With optB86b-vdW, we obtain for Fe2CoMn3 in P2/m a magnetic moment per atom of 0.00 μ_B/atom. Calculations on Cs2KYBr6 in P4/mmm (P4/mmm order with 33% unlike pairs) with PBE0 yield a theoretical energy band gap of 4.45 eV. Calculations on ordered NaCdGe0.5Sn0.5 in P-6m2 with PBEsol+SOC yield a DOS near EF (about ±0.2 eV) of 0.322 states/eV per atom. With vdW-DF2, we obtain for PdCo2Pt5Ni2 in P2/m (uniaxial strain ∥ [100]: +1%) a magnetic moment per atom of 0.67 μ_B/atom. Calculations on tungsten (-1.5% strain along [110], no Poisson relaxation) with HSE06 hybrid DFT yield a DOS near EF (about ±0.2 eV) of 0.285 states/eV per atom and an average vF of 10.32 10⁵ m/s. With rVV10, we obtain for CaPd2GeSi in P4/nmm an atomic volume of 19.0 Å^3/atom. Calculations on 2H-TaS2 in P63/mmc (-1.2% uniaxial strain along [1-100]) with r2SCAN+rVV10 yield an atomic volume of 19.3 Å^3/atom. Experimentally, unstrained TaS2 (P63/mmc) has a volume of 19.18 Å³/atom (diffraction). With HSE06 hybrid DFT, we obtain for Au2HgSiS3Se in Cm a theoretical energy band gap of 1.12 eV.